formula; space group; case; method; remark; result; measured
Y2ScNb; Pmm2; -; PBE; -; "mean density of states in a window of roughly ±0.2 eV centred on EF 1.165 states/eV per atom; average Fermi velocity 2.280 10⁵ m/s"; -
BiNbSe4; P-6m2; -; LDA; -; mean density of states in a window of roughly ±0.2 eV centred on EF 0.825 states/eV per atom; -
CaOsO3; I4/mcm; -; PBE; doubtful; mean density of states in a window of roughly ±0.2 eV centred on EF 0.558 states/eV per atom; -
Al2Ti; Immm; -; r2SCAN; -; "mean density of states in a window of roughly ±0.2 eV centred on EF 0.869 states/eV per atom; average Fermi velocity 3.460 10⁵ m/s"; -
BaTaO3; Pm-3m; -2% biaxial strain in the (111) plane; PBEsol; -; "mean density of states in a window of roughly ±0.2 eV centred on EF 0.221 states/eV per atom; strain-induced change in total energy 10.99 meV/atom; average in-plane normal stress (+ tensile, − compressive) -6.283 GPa"; -
VPF; Cmmm; -; PBE; not the ground state; "mean density of states in a window of roughly ±0.2 eV centred on EF 0.545 states/eV per atom; spin polarisation near the Fermi level 61.58 %; largest on-site spin moment 1.622 μ_B"; -
MoSiC2; P-4m2; +2% biaxial strain in the (001) plane; r2SCAN; -; "mean density of states in a window of roughly ±0.2 eV centred on EF 0.666 states/eV per atom; average Fermi velocity 3.886 10⁵ m/s; average in-plane normal stress (+ tensile, − compressive) 5.547 GPa"; -
Ir2Pd; I4/mmm; -; LDA; -; mean density of states in a window of roughly ±0.2 eV centred on EF 1.215 states/eV per atom; -
ZrV3Si2Ge2; Pm; -; PBEsol; -; mean density of states in a window of roughly ±0.2 eV centred on EF 0.849 states/eV per atom; -
cubic SRO; -; -; r2SCAN; "not the ground state; doubtful"; "mean density of states in a window of roughly ±0.2 eV centred on EF 0.236 states/eV per atom; spin polarisation near the Fermi level -57.99 %; largest on-site spin moment 1.662 μ_B"; SrRuO3 (Pnma): ordered moment 1.4 μB (for Ru, neutron powder diffraction)
TaRuO4; Cmmm; -; PBE; -; mean density of states in a window of roughly ±0.2 eV centred on EF 0.624 states/eV per atom; -
CoNi2Cu; Cmmm; -; PBEsol; -; "mean density of states in a window of roughly ±0.2 eV centred on EF 1.296 states/eV per atom; average Fermi velocity 2.314 10⁵ m/s; spin polarisation near the Fermi level -74.02 %; largest on-site spin moment 1.822 μ_B"; -